Simulation summary

## CdAsO2Br in P1
HSE06+D3 results
calculated band-gap energy: 4.32 eV

## Ag3 Cl6 Fe1 in P2_1/c, no. 14
r²SCAN+rVV10 results
site magnetic moment (max.): 3.91 μ_B
spontaneous magnetization: 0.00 T
energy of the lowest non-ferromagnetic order relative to the ferromagnetic state: -20 meV per magnetic atom

## Hf1 Ir2 Si2 in P-3m1, no. 164
r2SCAN meta-GGA results
V/N: 17.0 Å^3/atom

## LiCr2O4 in P2/m
r²SCAN+U results
site magnetic moment (max.): 2.22 μ_B
spontaneous magnetization: 0.94 T
Fermi-level spin polarization magnitude: 100 %
energy of the lowest non-ferromagnetic order relative to the ferromagnetic state: 19 meV per magnetic atom

## B1 K1 O1 S1 in Ima2, no. 46
r²SCAN+rVV10 results
calculated density: 1.97 g/cc
cohesion energy: 5.02 eV/atom

## EuCd2As2 in P-3m1
r2SCAN meta-GGA results
K_0: 54 GPa
observed: bulk modulus = 60 GPa (powder, room-temperature synchrotron XRD in neon to 34.6 GPa)

## K2PtAs2 in Cmcm
HSE06 hybrid DFT results
calculated band-gap energy: 0.86 eV

## Cl2 Ti1 in P-3m1, no. 164
rev-vdW-DF2 results
net magnetization: 0.00 μB per atom

## Au3 K1 Te2 in P-3m1, no. 164
r²SCAN+rVV10 results
V/N: 31.2 Å^3/atom

## Ir1 O4 V1 in Pmmm, no. 47
r2SCAN meta-GGA results
site magnetic moment (max.): 0.89 μ_B
spontaneous magnetization: 0.00 T
Fermi-level spin polarization magnitude: 0.0 %
energy of the lowest non-ferromagnetic order relative to the ferromagnetic state: -2 meV per magnetic atom

## As2 La2 Mg1 in P4/mbm, no. 127
r2SCAN meta-GGA results
calculated density: 5.74 g/cc
E_hull (compound itself excluded from the hull): 139 meV per atom
cohesion energy: 4.39 eV/atom
DOS at E_F: 0.13 per eV per atom

## Ba1 F3 Rb1 in R-3, no. 148
r2SCAN meta-GGA results
V/N: 23.9 Å^3/atom